Within PBEsol, stannite Cu2HgGeS4 [I-42m] is found to have a mean atomic volume of 19.5 Å³ per atom. Measurements on it find a volume of 19.84 Å³/atom (diffraction).
Within PBEsol, Zr4PdAg [P4/mmm] (remark: without LO-TO splitting) is found to have a highest phonon wavenumber at q = 0 (without LO–TO splitting) of 225 cm^-1.
Within r²SCAN, Hf2ZnN [P6_3/mmc] (at 6 GPa) is found to have a relative change in volume ΔV/V_0 of -3.558 %.
Be2Hg2Se3S [Pm] was studied in PBEsol, where its mean atomic volume equals 21.3 Å³ per atom.
Within PET-OMAD-S (machine-learned potential), CsNaCdS2 [I-4m2] is found to have a bulk modulus K of 23 GPa.
Within HSE06+BSE, CaWO4 [I4_1/a] is found to have an exciton binding energy (lowest direct state) of 1.419 eV, an E_X (lowest bright state) of 4.164 eV and a n_BSE(589 nm) of 2.090. Experiment gives CaWO4 (I41/a) a refractive index of 1.92 (scheelite, at 589 nm, mean index).
CdPtSn [F-43m] was studied in LDA, where its lowest zone-center optical phonon frequency (negative if imaginary) equals 139.7 cm^-1.
In2Se2BrI [Cm] was studied in LDA (remark: doubtful: it relaxed to a cell whose proportions differ from the given one's by over 8%), where its Hill shear modulus equals 8.40 GPa, its Young's modulus (Voigt–Reuss–Hill average) equals 22.23 GPa and its ν_H equals 0.324.